Calculated properties

According to r2SCAN meta-GGA, LaRh4B4 (space group P42/n) has a volume of 12.8 A^3/atom. At the r2SCAN meta-GGA level, LaCo2Cu (space group R3m) shows a volume of 18.1 A^3/atom. At the r2SCAN meta-GGA level, Sr3AgAu2 (space group Cmmm) shows a volume of 28.1 A^3/atom. According to r2SCAN+rVV10, AcTeCl (space group P4/nmm) has a volume of 30.8 A^3/atom. According to r2SCAN+rVV10, HfBr2Cl6 (space group C2/c) has a volume of 29.2 A^3/atom. At the r2SCAN meta-GGA level, NbFePd4 (space group Pmmm) shows a volume of 14.9 A^3/atom. According to r2SCAN+rVV10, Ba3ThS7 (space group Imm2) has a volume of 28.2 A^3/atom. According to r2SCAN+rVV10, GaHCl2 (space group C2/c) has a volume of 21.7 A^3/atom. Experiment gives GaHCl2 (C2/c) a volume of 22.85 Å³/atom (143 K, diffraction). According to r2SCAN meta-GGA, ScRhGa2 (space group Cmcm) has a volume of 16.5 A^3/atom. At the r2SCAN+rVV10 level, CsYMgCl6 (space group P312) shows a volume of 33.0 A^3/atom. At the r2SCAN meta-GGA level, Mn2Ni5Zn2 (space group C2/m) shows a volume of 11.8 A^3/atom. According to r2SCAN+rVV10, Cs6H5Br (space group C2/m) has a volume of 34.3 A^3/atom. At the r2SCAN meta-GGA level, CuAu4Si (space group P-1) shows a volume of 16.8 A^3/atom. According to r2SCAN+rVV10, Ag4Sn3Te8 (space group R-3m) has a volume of 29.8 A^3/atom. At the r2SCAN meta-GGA level, LiCu2AsS4 (space group I-42m) shows a volume of 18.8 A^3/atom. At the r2SCAN+rVV10 level, C13H21Cl2FN2Pd (space group P-1) shows a volume of 9.4 A^3/atom.